Simulation summary

Task: estimate the PBE+D3(BJ) result for Li<sub>2</sub>PNbS<sub>6</sub> in R3 (+1% [1-100] uniaxial strain).
Answer: electron band mass 1.39 mₑ

Task: estimate the revPBE result for zirconium nitride fluoride (ZrNF) in F-43m.
Answer: cell volume per atom 12.0 Å³ per atom

Task: estimate the PBE result for Co<sub>21</sub>Pd<sub>6</sub>Au in P4/mmm.
Answer: cell volume per atom 12.2 Å³ per atom

Q: What does AM05 give for titanium orthosilicate (TiSiO<sub>4</sub>) in P2 (-3.6% [010] uniaxial strain)?
A: The computed bandgap energy is 3.62 eV.

Task: estimate the PET-OMAD-S (machine-learned potential) result for Zr<sub>3</sub>N<sub>2</sub>O<sub>3</sub> in Cmcm (+0.5% [001] uniaxial strain).
Answer: energy relative to the unstrained structure 0.287 meV per atom and uniaxial stress σ (positive in tension) 1.252 GPa

Q: What does PBE give for YbPbTe<sub>2</sub> in R-3m (using the EuPbTe<sub>2</sub> cell parameters)?
A: The mean NN distance is 3.268 angstrom and the avg. NN distance at the Yb site (6 neighbors) is 3.245 angstrom.

Q: What does PBEsol give for MnCoGeSi in P2<sub>1</sub> ((001) plane strained biaxially by +2%)?
A: The a-axis lattice constant is 4.628 angstrom and the crystallographic density D<sub>x</sub> is 7.470 g/cm^3.

When FeS (pyrrhotite-α) is measured, the formation enthalpy is -100 kJ/mol (298 K).
Q: What does rev-vdW-DF2 give for iron(II) sulfide (FeS) in P4/nmm?
A: The formation energy from the elements is -0.62 eV atom⁻¹.

In the lab, unstrained CuAlO2 (R-3m) shows an electronic permittivity of 5.1 (single crystal, in the basal plane, fit to refractive-index dispersion from interference fringes).
Task: estimate the r2SCAN result for 2H-cuprous aluminate ((0001) plane strained biaxially by +2.4%).
Answer: frequency of the lowest Γ-point optical mode (negative values denote imaginary frequencies) 75.48 cm^-1 and average electronic part of the relative permittivity 5.109

Task: estimate the PBE result for Cr<sub>2</sub>PSi in P-6m2.
Answer: formation energy from the elements -0.37 eV atom⁻¹

Q: What does PBEsol give for KRbVF<sub>6</sub> in F-43m?
A: The crystallographic density D<sub>x</sub> is 2.637 g/cm^3, the mean NN distance is 2.089 angstrom, the a-axis lattice constant is 9.000 angstrom and the avg. NN distance at the Rb site (6 neighbors) is 2.652 angstrom.

Q: What does r2SCAN give for Ru<sub>3</sub>Ge<sub>2</sub> in P-6m2?
A: The cell volume per atom is 15.5 Å³ per atom.